Computed values

## Pd (space group Fm-3m)
DFT (PBE) results
volume: 15.4 Å³/atom
experimental value: volume 14.75 Å³/atom (diffraction)